First-principles data

chalcopyrite CuInS₂, Bi-on-S substitution, substituted fraction x = 1/16 / HSE06 / computed largest gap near EF 0.235 eV / computed E_LUMO − E_HOMO 0.000 eV; vs expt.: undoped CuInS2 (chalcopyrite, I-42d): band gap 1.53 eV (single crystal, 300 K, spectroscopic ellipsometry)